Computed values

| Crystal | Space group | Case | Functional | Remark | Result | experimental value |
|---|---|---|---|---|---|---|
| tetragonal Ta₃TiV₂Pt₂ intermetallic | I4mm, tetragonal | - | DFT-PBEsol | without LO-TO splitting | highest zone-center phonon 274 cm⁻¹ | - |
| tetragonal PtNi₄Al₅ intermetallic | P4/m, tetragonal | - | EAM (force field) | doubtful: it relaxed to a cell whose proportions differ from the given one's by over 8% | volume 13.7 Å³ per atom | - |
| monoclinic strontium calcium gallium arsenide Sr₂CaGa₂As₄ | C2/m, monoclinic | - | DFT-r2SCAN | - | volume 25.3 Å³ per atom | - |
| tetragonal Ta₂MnIn intermetallic | P4/mmm, tetragonal | - | vdW-DF2 | doubtful | mean Fermi velocity 3.284 10⁵ m/s | - |
| Na2LiMnH6 | P-3m1 | - | PBEsol+SOC | - | largest spin moment on one atom 2.041 μB; largest orbital moment on one atom, in size 0.038 μB | - |
| B2 RuAl | Pm-3m | - | DFT-r2SCAN | - | elastic constant C44 136.0 GPa; Poisson's ratio (Hill average) 0.274; longitudinal speed of sound in a polycrystal 6.901 km/s; transverse speed of sound in a polycrystal 3.848 km/s; elastic Debye temperature 538.9 K | Poisson's ratio = 0.28 (polycrystal, experimental column of Table 8) |
| ZrSi3C2Ge2 | P-4m2 | - | DFT-r2SCAN | - | density of states within about 0.2 eV of the Fermi level 0.266 states/eV per atom | - |
| rhombohedral beryllium cadmium mercury sulfide Be₃CdHg₃S₇ | R3m, rhombohedral | - | DFT-r2SCAN | - | density 5.566 g/cm³; mean distance to the nearest neighbour 2.264 Å; lattice constant a 3.810 Å; lattice constant c 68.76 Å; mean distance from the Hg site to its 4 nearest neighbours 2.523 Å | - |
| tetragonal CsHBr₂ | I4/mcm, tetragonal | - | DFT-PBEsol | - | electron effective mass 0.35 electron masses | - |
| orthorhombic tridymite (silicon dioxide) | C222₁, orthorhombic | +5.4% shear strain between [001] and [100] | non-SCC DFTB (tight binding) | - | energy relative to the unstrained cell 3.467 meV/atom; shear stress 1.470 GPa | - |
| cubic rubidium vanadium bromide RbVBr₆ | F-43m, cubic | - | PET-OMat-S (machine-learned potential) | without LO-TO splitting | highest zone-center phonon 218 cm⁻¹ | - |
| AgAuNiSn | P3m1 | - | DFT-PBEsol | - | volume 17.0 Å³ per atom | - |
| orthorhombic GaAlNSb | Pmc2₁, orthorhombic | - | DFT-r2SCAN | - | formation energy -0.33 eV per atom | - |
| Fe4Pt3Mn | Pmmm | - | DFT-PBEsol | - | magnetic moment 1.88 μB per atom | - |
| tetragonal strontium gallium carbide Sr₄Ga₂C | I4₁/amd, tetragonal | - | DFT-PBEsol | - | theoretical band gap 0.00 eV | - |
| monoclinic Mn₃Pt₇ intermetallic | C2/m, monoclinic | spins ferromagnetic | BEEF-vdW | - | density of states within about 0.4 eV of the Fermi level 0.813 states/eV per atom; spin polarisation near the Fermi level 25.36 %; largest spin moment on one atom 3.861 μB | - |
| tetragonal TiIrRhIn intermetallic | I-4m2, tetragonal | - | PET-MAD-S 1.6 (machine-learned potential) | - | shear modulus (Hill average) 80.43 GPa; Young's modulus (Hill average) 212.5 GPa; elastic constant C11 267.0 GPa; elastic constant C12 145.9 GPa; elastic constant C13 167.0 GPa; elastic constant C33 298.8 GPa | - |
| CrFe2Ni5 | I4/mmm | -3% biaxial strain in the (001) plane | SevenNet-0 (machine-learned potential) | - | volume 10.8 Å³ per atom | - |
| hexagonal Fe₃Ir intermetallic | P6₃/mmc, hexagonal | -1.5% biaxial strain in the (0001) plane | DFT-r2SCAN | - | density of states within about 0.2 eV of the Fermi level 1.174 states/eV per atom; mean in-plane stress, positive in tension -11.61 GPa | - |
| monoclinic C₅H₁₃Cl₃N₂Zn | P2₁, monoclinic | at 2 GPa | r2SCAN+D3(BJ) | - | hole mass (harmonic mean over directions) 2.976 m_e | - |
| C6H14Cl4CoSb2 | P21/c | - | SCAN+rVV10 | - | magnetic moment 0.11 μB per atom | - |
| rhombohedral La₄Zn₃ intermetallic | R-3, rhombohedral | - | HISS | - | theoretical band gap 0.00 eV | - |
| tetragonal cerium cobalt antimonide CeCoSb₂ | P4/nmm, tetragonal | +1.6% biaxial strain in the (110) plane, other dimensions held | DFT-r2SCAN | - | density of states within about 0.2 eV of the Fermi level 1.000 states/eV per atom; spin polarisation near the Fermi level 35.68 %; largest spin moment on one atom 1.201 μB | - |
| chalcopyrite copper aluminum telluride | - | -3% biaxial strain in the (001) plane | DFT-PBEsol | - | hole mass (harmonic mean over directions) 0.234 m_e; energy relative to the unstrained cell 11.54 meV/atom; mean in-plane stress, positive in tension -2.329 GPa | - |
| NbSe2 | P63mc | - | HSE06+D3(BJ) | doubtful: it includes the strain energy of another functional's geometry | formation energy -0.95 eV per atom | - |
| cubic cesium vanadium nitride CsVN₂ | Fd-3m, cubic | - | SG4 | doubtful | hole mass (harmonic mean over directions) 0.256 m_e | - |
| trigonal SrMnSO₆ | P312, trigonal | - | SevenNet-l3i5 (machine-learned potential) | - | volume 12.3 Å³ per atom | - |
| tetragonal La₂Rh₄GaAl₃ intermetallic | P-4m2, tetragonal | - | DFT-r2SCAN | - | density of states within about 0.2 eV of the Fermi level 0.509 states/eV per atom; shear modulus (Hill average) 34.04 GPa; Young's modulus (Hill average) 93.32 GPa; elastic constant C11 175.4 GPa; elastic constant C12 88.93 GPa; elastic constant C13 96.18 GPa | - |
| hexagonal TiZnAl intermetallic | P6₃/mmc, hexagonal | - | PET-OMat-S (machine-learned potential) | without LO-TO splitting | highest zone-center phonon 344 cm⁻¹ | - |
| tetragonal Ru₅Mo₃ intermetallic | P4/mmm, tetragonal | - | DFT-PBEsol | - | volume 14.5 Å³ per atom | - |
| La3Mg5ScGa6 | F222 | - | DFT-PBEsol | - | volume 22.6 Å³ per atom | - |
| rhombohedral mercury zinc oxide HgZnO₂ | R-3m, rhombohedral | -2.4% biaxial strain in the (10-10) plane, other dimensions held | DD-r2SCANH | - | theoretical band gap 2.84 eV | - |